{"compound": "monoclinic Cd4Zn2Se3Te3", "space_group": "Cm, #8", "system": "-2.4% axial strain in the [010] direction", "method": "PET-OMAD-S+D3(BJ) (machine-learned potential)", "volume [Å³ per atom]": 27.8}
{"compound": "inverse spinel iron(II,III) oxide", "system": "+1.2% axial strain in the [111] direction", "expt.": "unstrained Fe3O4 (Fd-3m): volume = 10.56 Å³/atom (diffraction)", "method": "PBE", "remark": "not the ground state", "volume [Å³ per atom]": 11.1}
{"compound": "tetragonal Sn2ZrTiO6", "space_group": "I4mm, #107", "method": "PBEsol", "volume [Å³ per atom]": 13.4}
{"compound": "Ir2Co3", "space_group": "Immm", "system": "-2.25% biaxial strain in the (001) plane", "method": "CHGNet 0.3.0 (machine-learned potential)", "volume [Å³ per atom]": 12.1}
{"compound": "In3PAsBi", "space_group": "Imm2", "method": "MACE-MPA-0 (machine-learned potential)", "volume [Å³ per atom]": 31.7}
{"compound": "tetragonal In2PAs", "space_group": "P-4m2, #115", "system": "at 4 GPa", "method": "SevenNet-l3i5 (machine-learned potential)", "volume [Å³ per atom]": 26.3}
{"compound": "InGa3S4", "space_group": "P3m1", "method": "LDA", "volume [Å³ per atom]": 21.7}
{"compound": "trigonal InGa2N3", "space_group": "P3m1, #156", "system": "biaxial ε∥ = -1%, (0001) plane", "method": "PBEsol", "volume [Å³ per atom]": 12.5}
{"compound": "rhombohedral bismuth scandate", "space_group": "R-3c, #167", "expt.": "BiScO3 (C2): volume = 13.73 Å³/atom (diffraction)", "method": "r²SCAN", "volume [Å³ per atom]": 13.1}
{"compound": "trigonal titanium carbide", "space_group": "P3m1, #156", "system": "at 4.5 GPa", "expt.": "TiC (Fm-3m) at ambient pressure: volume = 10.13 Å³/atom (diffraction)", "method": "PET-MAD-S 1.6 (machine-learned potential)", "volume [Å³ per atom]": 11.1}
{"compound": "PdNi3Ge2Si2", "space_group": "Pm", "system": "at 2.5 GPa", "method": "CHGNet 0.3.0 (machine-learned potential)", "volume [Å³ per atom]": 13.4}
{"compound": "trigonal WMo3S7Se", "space_group": "P3m1, #156", "system": "-3% axial strain in the [1-100] direction", "method": "PBE+D3(BJ)", "volume [Å³ per atom]": 17.3}